Crystal; Space group; Case; Theory; Remark; Calculated E_gap [eV]; experiment
YFI₂; P6₃/mmc; (112̄0) biaxial strain, ε = +3%; r²SCAN+D3(BJ)-ATM; -; 2.98; -
VS₂; R3m; uniaxial strain ε = -1.2% along [11̄00]; HSE06+D3(BJ); doubtful; 0.37; -
Na₄Pt₂S₂TeSe; Cm; -; HSE06; -; 1.67; -
ZnAl2O4 spinel; Fd-3m; -2% biaxial strain in the (110) plane; HSE06; -; 6.06; -
CrCo₂GaC; P4/mmm; -; HSE06; -; 0.00; -
S; P3221; -; HSE06+D3; -; 3.45; S (Fddd): band gap 2.65 eV (298 K)
ScAuTe₂; R3̄m; -; r²SCAN0; -; 1.94; -
MoPt₂; Immm; (100) biaxial strain, ε = -1.6%; PBEsol; -; 0.00; -
TiTaAgAl; Pmmm; keeping the TiTaRuAl lattice; HSE06; -; 0.00; -
Ba₂IrZnO₆; Fm3̄m; (001) biaxial strain, ε = -2%; r2SCAN; not the ground state; 0.28; -
SrAgO₂; P4/mmm; -; OFR2; -; 0.00; -
Cd₂In₂O₅; R3m; -; HSE06; -; 1.60; -
CaSnN₂; I4̄2d; -; mBEEF; -; 1.78; CaSnN2 (R-3m): band gap 2.3 eV (UV-vis diffuse reflectance)
Ga₃AlAs₂N₂; Cmm2; -; HSE06; -; 0.00; -
YInF₄; C2/c; -; r2SCAN; -; 3.03; -
Y3Ag3ZrTe8; R-3m; on the lattice of Y3In3ZrTe8; r2SCAN; -; 0.61; -
Cu₂HgBrCl₂I; P1; +1.6% biaxial strain in (001), no Poisson relaxation; DD-RSH-CAM; -; 2.85; -
Pb₅Se₄Te; C2/m; -; HISS; -; 0.95; -
HfPtSi; F4̄3m; uniaxial strain ∥ [001]: +2%, transverse dimensions constant; PBEsol; -; 1.21; -
SrMgZnGa₂; I4̄m2; -; HSE06; -; 0.00; -
TiTa₂NbC₂; Pm; -; PBEsol; -; 0.00; -
La₃As₂Se; Immm; keeping the La₃As₂S lattice; PBEsol; -; 0.00; -
SrCoO6Br; P312; +1% uniaxial strain along [0001], other dimensions held; PBEsol; -; 0.70; -
GaB₂NAs₂; P3m1; pressure: 3 GPa; HSE06; -; 0.95; -